First-principles data

With DFT (PBEsol), we obtain for BaScLiSSe₂ in Cmcm a cell volume per atom of 22.7 Å³/atom.
With DFT (PBEsol), we obtain for pyrite-type PdF₂ a cell volume per atom of 12.2 Å³/atom. When PdF2 (P42/mnm) is measured, the volume is 13.64 Å³/atom (diffraction).